r²SCAN gives magnesium orthovanadate (Mg3V2O8) (space group Cmce) a formation energy from the elements of -2.84 eV atom⁻¹.
r²SCAN gives the neodymium gallium carbide NdGaC (space group C2/m) a formation energy from the elements of -0.56 eV atom⁻¹.
When Ca3Al2O6 (Pa-3) is measured, the formation enthalpy is -3587.8 kJ/mol (298.15 K). PBE0 gives tricalcium aluminate (Ca3Al2O6) (space group R3) a formation energy from the elements of -3.08 eV atom⁻¹.
r²SCAN predicts that Mg6TlIn3 intermetallic (space group P2_1/m) has a formation energy from the elements of -0.10 eV atom⁻¹.
r²SCAN predicts that La3Bi3O11 (space group Pn-3) has a formation energy from the elements of -2.20 eV atom⁻¹.
r²SCAN predicts that AlSiCN (space group P3m1) has a formation energy from the elements of -0.93 eV atom⁻¹.
Measurements on SrAl2O4 (P21) find a formation enthalpy of -2325 kJ/mol (298 K, Barin's thermochemical tables). HSEsol gives monoclinic strontium aluminate a formation energy from the elements of -3.23 eV atom⁻¹.
r²SCAN predicts that the radium calcium oxide RaCa2O3 (space group P-3m1) has a formation energy from the elements of -2.86 eV atom⁻¹.
r²SCAN predicts that MoIr2 intermetallic (space group Pnma) has a formation energy from the elements of -0.36 eV atom⁻¹.
Experimentally, LiHg3 (P63/mmc) has a formation enthalpy of -112.1 kJ/mol, or -0.2905 eV/atom (291 K, thermochemical data quoted from Bichowsky and Rossini). r²SCAN gives LiHg3 intermetallic (space group P6_3/mmc) a formation energy from the elements of -0.21 eV atom⁻¹.
r²SCAN predicts that stannite copper manganese tin sulfide (space group I-42m) has a formation energy from the elements of -0.61 eV atom⁻¹.
HSEsol predicts that the barium cadmium gallium oxide BaCdGa4O8 (space group P-31m) has a formation energy from the elements of -2.07 eV atom⁻¹.
r²SCAN predicts that the strontium aluminum germanide SrAl2Ge2 (space group P-3m1) has a formation energy from the elements of -0.49 eV atom⁻¹.
r²SCAN+rVV10 gives Ba2RhCu (space group P63/mmc) a formation energy from the elements of -0.17 eV atom⁻¹.
r²SCAN predicts that CdIn4Sb4S (space group R3m) has a formation energy from the elements of -0.32 eV atom⁻¹.
r²SCAN+rVV10 predicts that the potassium mercury fluoride K3Hg4F12 (space group Pm) has a formation energy from the elements of -2.01 eV atom⁻¹.